Compound	Space group	System	Theory	Remark	Result	measured
CdZr₃O	Cmcm	-	r2SCAN	-	incompressibility 131 GPa	-
Ag2AlH5	P4/mmm	on the lattice of Na2AlH5	PBEsol+SOC	-	electronic DOS in a window of about ±0.2 eV centered on the Fermi energy 0.069 states/eV per atom	-
Cs₂AuAs	Cmcm	-	PBEsol+D3(BJ)	-	hole conductivity effective mass (directional harmonic mean) 0.847 mₑ	-
V₅Ru₄Ir	P4/mmm	-	PET-OMat-S (machine-learned potential)	without LO-TO splitting	highest phonon wavenumber at q = 0 (without LO–TO splitting) 270 cm⁻¹	-
Pd₃AuSn₂Sb₆	R3̄	-	AM05	-	theoretical band-gap energy 0.00 eV	-
CdTa₂O₆	C2/m	-	HSE06	-	mean bond length between the Cd site and its 6 nearest neighbours 2.356 Å	-
Pb3In2O5Se	P4/mmm	on the lattice of Ba3In2O5Se	PBEsol	-	mean NN distance 2.413 Å; average Pb-site bond length (first coordination sphere) 2.930 Å	-
CuCd₂GaS₄	Pmn2₁	on the lattice of CuCd2GaSe4	r2SCAN	-	median of the optical transition energies 4.986 eV	-
AuAgS₄	P2/c	+2% biaxial strain in the (001) plane	r2SCAN	-	volume per atom 21.4 Å3/atom	-
Sr₂FeTaO₆	Fm3̄m	-	SevenNet-l3i5 (machine-learned potential)	-	volume per atom 13.0 Å3/atom	Sr2FeTaO6 (P21/c): volume = 12.57 Å³/atom (diffraction)
Hf₅TaSiC₃	P3m1	-	HSE06	-	electronic DOS in a window of about ±0.2 eV centered on the Fermi energy 0.267 states/eV per atom	-
CdY₂GaO	P4/mmm	-	MACE-MPA-0 (machine-learned potential)	-	ΔE_f -1.20 eV/atom	-